HSE06 hybrid DFT predicts that orthorhombic KAl23O34 [Amm2] has an E_form of -3.04 eV per atom.

r²SCAN+rVV10 gives triclinic Cu2Ge2MoTe5 [P-1] a D_calc of 6.68 g/cc, a formation energy ΔEcp relative to the most competing phases of 137 meV atom⁻¹, an E_coh of 3.51 eV per atom and a D(EF) of 0.37 per eV per atom.

Measurements on GaSe (P63/mmc) find a volume of 24.13 Å³/atom (diffraction). vdW-DF-cx gives GaSe [C2/c] an atomic volume of 21.7 Å³/atom.

r²SCAN+rVV10 gives Li3In3Sn5 [P63mc] a computed band gap Eg of 0.00 eV.

r²SCAN+rVV10 predicts that rhombohedral Al7Te10 [R32] has an atomic volume of 32.1 Å³/atom.

r2SCAN meta-GGA gives orthorhombic MoCoPt2 [Pmma] a computed band gap Eg of 0.00 eV.

r²SCAN+U gives orthorhombic Zn3RuO5 [Pmma] a site magnetic moment (max.) of 1.25 μ_B, a magnetization of 0.00 T and a magnetic energy difference ΔE = E_other − EFM (lowest-energy other order) of -38 meV per magnetic atom.

r²SCAN+rVV10 predicts that Th2CoC2 [I4/mmm] has a site magnetic moment (max.) of 1.44 μ_B, a magnetization of 0.00 T, a Fermi-level spin polarization magnitude of 0.00 % and a magnetic energy difference ΔE = E_other − EFM (lowest-energy other order) of -26.2 meV per magnetic atom.

r2SCAN meta-GGA gives orthorhombic WMo2N6 [Cmcm] a D_calc of 8.96 g/cc, a formation energy ΔEcp relative to the most competing phases of 55 meV atom⁻¹ and an E_coh of 5.72 eV per atom.

r2SCAN meta-GGA gives BiGaO2(CO3) [Pnma] a magnetization M of 0.00 Bohr magnetons per atom.

r2SCAN meta-GGA predicts that monoclinic TiGe5 [P2_1/m] has a D_calc of 5.87 g/cc, a formation energy ΔEcp relative to the most competing phases of 87 meV atom⁻¹, an E_coh of 4.15 eV per atom and a D(EF) of 0.24 per eV per atom.

r2SCAN meta-GGA gives cubic HfZr3N3 [Pm-3m] an E_form of -1.62 eV per atom.